When rock-salt VN in Fm-3m is calculated with LDA, the density of states within about 0.2 eV of the Fermi level is 0.799 states/eV per atom and the mean Fermi velocity is 4.578 10⁵ m/s.

When orthorhombic CuNiSeTe in Pmm2 is calculated with PBE (remark: doubtful: it includes the strain energy of another functional's geometry), the energy of formation is 0.01 eV/atom.

When tetragonal ordered PbTe0.5S0.5 in P-4m2 is calculated with PBE, the lowest optical phonon at the zone centre (negative if imaginary) is 15.83 cm⁻¹.

We ran r²SCAN+D3(BJ) on CdI2-type IrTe2 (+1.5% biaxial strain in the (11-20) plane, other dimensions held) and found that its theoretical band gap is 0.00 eV. Measurements on unstrained IrTe2 (C2/m) find a band gap of 0 eV (a metal, no gap).

We ran r²SCAN+D3(BJ) on trigonal Ti4S2Se3Te3 in P3m1 and found that its energy of formation is -1.18 eV/atom.

We ran PET-OMAD-S (machine-learned potential) on monoclinic ordered PdGe0.5Si0.5 in P21 (+1.5% biaxial strain in the (100) plane) and found that its volume is 14.9 Å³/atom.

When monoclinic ordered CdSe0.25Te0.75 in Cm is calculated with AM05, the energy relative to the Pm structure is 0.74 meV/atom.

We ran PET-OMat-S (machine-learned potential) on cubic Au3Zn in Pm-3m and found that its bulk modulus is 125 GPa.

When Re in P63/mmc is calculated with EAM (force field), the volume is 14.8 Å³/atom.

We ran PET-MAD-S 1.6+D3(BJ) (machine-learned potential) on monoclinic SnGeSSe3 in Pm (+1.6% biaxial strain in the (001) plane) and found that its volume is 24.1 Å³/atom.

We ran BLYP on rhombohedral SiC in R3m (at 3 GPa) and found that its density of states within about 0.2 eV of the Fermi level is 0.148 states/eV per atom.

We ran SevenNet-l3i5 (machine-learned potential) on orthorhombic ordered Ge0.25Si0.75 in Fmm2 (-1.5% uniaxial strain along [001]) and found that its lowest optical phonon at the zone centre (negative if imaginary) is 152.0 cm⁻¹.